Simulation summary

TaWO$_{4}$ (space group Pmn2$_{1}$) was studied in LDA (remark: doubtful: it includes the strain energy of another functional's geometry), where its energy of formation equals -2.76 eV/atom.
aluminium niobate (space group Cmmm) ([001] axis strained uniaxially by +1%) was studied in PBE, where its computed smallest direct gap equals 1.534 eV.
Within rev-vdW-DF2, SrCuP (space group P63/mmc) is found to have a volume of 20.9 Å³/atom.
Within CHGNet 0.3.0 (machine-learned potential), spinel zinc thiochromite (space group Fd$\bar{3}$m) (ε$_{biax}$ = -1.6% in the (001) plane) is found to have a volume of 17.7 Å³/atom. Experiment gives unstrained ZnCr2S4 (Fd-3m) a volume of 17.78 Å³/atom (diffraction).
Within vdW-DF, α-SnO (space group P4/nmm) (-1% biaxial strain in the (001) plane) (remark: doubtful: it relaxed to a cell whose proportions differ from the given one's by over 8%) is found to have a computed smallest direct gap of 1.784 eV. Experiment gives unstrained SnO (P4/nmm) a smallest direct gap of 2.5 eV.
Within PET-OMat-S (machine-learned potential), Heusler MgPd$_{2}$In is found to have a lowest optical phonon at the zone centre (negative if imaginary) of 97.23 cm⁻¹.
Within r2SCAN, ScSr$_{2}$NbO$_{6}$ (space group P4/mmm) (remark: without LO-TO splitting) is found to have a top optical phonon of 794 cm-1.
Within PBE, NaSmCo$_{6}$Sn$_{4}$ (space group Imm2) is found to have a volume of 17.8 Å³/atom.